First-principles data

Cr2EuCeO6 in Imm2 by HSE06 hybrid DFT -> theoretical energy gap 0.30 eV
PuCu2AgCl8 in P-1 by r2SCAN+U+rVV10 -> theoretical energy gap 0.30 eV
Tl3Ca2PaSe6 in C2/m by HSE06 hybrid DFT -> theoretical energy gap 2.09 eV
ordered Mg0.5Zn0.5F2 in C2/m by HSE06 hybrid DFT -> theoretical energy gap 7.37 eV
C13H17NO3SSe2 in P-1 by HSE06 hybrid DFT -> theoretical energy gap 2.66 eV
tricalcium phosphate in Amm2 by HSE06 hybrid DFT -> theoretical energy gap 6.40 eV
PbInFr in P4/nmm by HSE06 hybrid DFT -> theoretical energy gap 0.00 eV
TcPoF6 in C2/m by HSE06 hybrid DFT -> theoretical energy gap 1.92 eV
V2O5P in I41/amd by HSE06 hybrid DFT -> theoretical energy gap 0.00 eV [lab value: V2O5P (C2/c): band gap 0.48 eV (thermal activation of resistivity)]
Sc2CAs in P63/mmc by r2SCAN meta-GGA -> theoretical energy gap 0.00 eV
SrS3 in P-421m by HSE06 hybrid DFT -> theoretical energy gap 2.58 eV
Ga3La2Ge4 in Cmce by r2SCAN meta-GGA -> theoretical energy gap 0.00 eV
CuGdO3 in R-3c by HSE06 hybrid DFT -> theoretical energy gap 2.05 eV
Ce3GeO8 in I-42m by HSE06 hybrid DFT -> theoretical energy gap 3.41 eV
OsBiRbO6 in P312 by r2SCAN meta-GGA -> theoretical energy gap 0.82 eV
HfPd4Au5 in P-1 by r2SCAN meta-GGA -> theoretical energy gap 0.00 eV